Calculated properties

C15 TaV2 in Fd-3m, No. 227, -0.8% biaxial strain parallel to (111) by r2SCAN meta-GGA => calculated energy gap 0.00 eV; vs expt.: unstrained TaV2 (C-15, Fd-3m): band gap 0 eV (a metal, no gap)
V2Se5 in P21/m by DFT-LDA => calculated energy gap 0.00 eV
rhombohedral gallium(II) sulfide (GaS) in R-3m, No. 166 by LDA (VWN) => calculated energy gap 1.35 eV; vs expt.: GaS (3-layer polytype, R-3m): band gap 2.55 eV (film, room-temperature photoluminescence)
tetragonal SrNiSi in P4/nmm, No. 129, +1% biaxial strain parallel to (001) by r2SCAN meta-GGA => calculated energy gap 0.00 eV